Simulation summary

Crystal, Space group, Case, Method, Remark, Result, expt.
Hg5 S4 Se1 Te1 Zn1, Pm, -, PET-MAD-S 1.6 (machine-learned potential), -, mean atomic volume 26.9 A^3/atom, -
Pt3 Sb4 Sr2 Zn1, P-4m2, -, HISS+SOC, -, DOS near E_F (about ±0.2 eV) 0.236 states/eV per atom, -
Be1 Mg7 S6 Se2, P3m1, -, r2SCANh, -, theoretical minimum direct band gap 3.926 eV, -
MgZnSn, P63/mmc, -, HSE06, -, formation enthalpy -0.02 eV/atom, -
O12 Sc6 W1, R-3, biaxially strained by -1.2% in the (0001) plane, r2SCAN+rVV10, -, theoretical minimum direct band gap 3.833 eV, -
Ag2 Ta6 Ti1 V3, I4mm, -, MACE-MPA-0 (machine-learned potential), doubtful: it relaxed to a cell whose proportions differ from the given one's by over 8%; without LO-TO splitting, maximum zone-center phonon frequency (no LO-TO splitting) 216 cm-1, -
Ag1 H4 N1 O4 W1, I-4, -, r2SCAN+D3(BJ), -, median optical excitation energy 8.864 eV, -
PdCo2Sn4, C2/m, -, r²SCAN, -, mean atomic volume 18.5 A^3/atom, -
Cu2 Ni5, Immm, -, GGA-PBEsol, -, magnetic moment per atom 0.34 Bohr magnetons per atom, -
Ta3Ru4Cu, Pmmm, +1% uniaxial strain along [001], MACE-MPA-0 (machine-learned potential), -, strain energy E_s 1.139 meV atom⁻¹; longitudinal stress in uniaxial tension (+) or compression (−) 2.410 GPa, -
HfTiP, P-62m, -0.5% uniaxial strain along [11-20], r²SCAN, -, DOS near E_F (about ±0.2 eV) 0.828 states/eV per atom; strain energy E_s 0.285 meV atom⁻¹; longitudinal stress in uniaxial tension (+) or compression (−) -1.206 GPa, -
MoGa12, Im-3, -, r²SCAN, doubtful, isotropic Poisson ratio (VRH) 0.230; v_L (polycrystal) 4.884 km s⁻¹; transverse sound velocity v_t of the polycrystalline aggregate 2.893 km s⁻¹; Debye temperature (elastic) 366.1 K, -
Ir3 O8 Ru1, Immm, "ε_[100] = +2%, uniaxial", r²SCAN, -, unit-cell edge length a 6.423 Å; cell parameter along the b axis 6.303 Å; lattice constant c 6.302 Å; density 10.49 g/cc; average nearest-neighbour interatomic distance 1.952 Å; minimum first-shell coordination distance d_min of Ru 1.946 Å, -
Ga4 Hf1 Nb2, Immm, -, SG4, -, DOS near E_F (about ±0.2 eV) 0.265 states/eV per atom, -
Bi2 Ca2 S7, Imma, -, GGA-PBEsol, doubtful, DOS near E_F (about ±0.4 eV) 0.239 states/eV per atom, -
Mn5Pd, Amm2, on the lattice of Mn5Co, v2-sregTM, -, theoretical band gap E_g 0.00 eV, -
Hf3 Mg1 N4, Pm-3m, -, r²SCAN, -, DOS near E_F (about ±0.2 eV) 0.147 states/eV per atom; G_VRH 187.8 GPa; E_VRH 453.9 GPa; single-crystal elastic constant C11 535.2 GPa; single-crystal elastic constant C12 121.6 GPa; single-crystal elastic constant C44 176.1 GPa, -
Au4 Mn1 Pd3, Immm, -, MACE-MPA-0 (machine-learned potential), -, lowest optical phonon frequency at Γ (imaginary shown as negative) 64.16 cm-1, -
Ge3 Pb1 Se6, Pm, sheared by +6.75% between the [100] and [010] axes, rev-vdW-DF2, doubtful: it relaxed to a cell whose proportions differ from the given one's by over 8%, DOS near E_F (about ±0.2 eV) 0.404 states/eV per atom; strain energy E_s 6.180 meV atom⁻¹; shear stress component 1.312 GPa, -
W3Ni4, I4/mmm, -, LDA, doubtful: it includes the strain energy of another functional's geometry, formation enthalpy 0.04 eV/atom, -
Bi1 Ta5, Cmmm, -, PET-MAD-S 1.6 (machine-learned potential), -, G_VRH 53.83 GPa; E_VRH 145.4 GPa; isotropic Poisson ratio (VRH) 0.350; v_L (polycrystal) 3.779 km s⁻¹; transverse sound velocity v_t of the polycrystalline aggregate 1.814 km s⁻¹; Debye temperature (elastic) 228.2 K, -
Ga1 Pt2 Rh1 Sc4, R-3m, -, MACE-MPA-0 (machine-learned potential), -, lowest optical phonon frequency at Γ (imaginary shown as negative) 55.04 cm-1, -
Bi1 O4 Sb1, I4_1/amd, same cell size and shape as BiVO4, r²SCAN, doubtful: two programs disagree under PBEsol, electron band mass 0.84 m_0, -
Li1 O3 Ta1, Pnma, -, r²SCAN, doubtful, hole effective mass (harmonic mean over directions) 2.446 m_0, -
C6H16Al2Cl4N2, P-1, -, HSE06+D3, -, theoretical minimum direct band gap 7.239 eV, -
body-centered cubic Ag, -, external pressure of 2.5 GPa, r2SCAN-L, -, mean atomic volume 17.4 A^3/atom, Ag (Fm-3m) at ambient pressure: volume = 16.87 Å³/atom (diffraction)
Ge1 Ni6 Si1, I4/mmm, -, mBEEF, -, DOS near E_F (about ±0.4 eV) 0.604 states/eV per atom, -
Au1 Ce1 Ge1, P6_3mc, biaxially strained by -2.4% in the (11-20) plane, mBEEF, "doubtful: the average over energy may be far from the value at the Fermi level itself, and can even change the other way", DOS near E_F (about ±0.2 eV) 0.690 states/eV per atom, -
Pb4 Se3 Sn2 Te3, C2/m, -, r²SCAN, -, unit-cell edge length a 23.19 Å; cell parameter along the b axis 4.464 Å; lattice constant c 7.689 Å; density 7.452 g/cc; average nearest-neighbour interatomic distance 3.113 Å; conventional-cell β 109.3 deg, -
UPtAs2, P4/nmm, -, optB88-vdW, -, theoretical band gap E_g 0.00 eV, -
Al1 Cu2 In1 Se4, Fmm2, -, AK13, -, median optical excitation energy 5.109 eV, -
Fe2 Ni1 Se4, C2/m, biaxially strained by -2.25% in the (001) plane, r2SCAN-L, -, magnetic moment per atom 0.59 Bohr magnetons per atom, -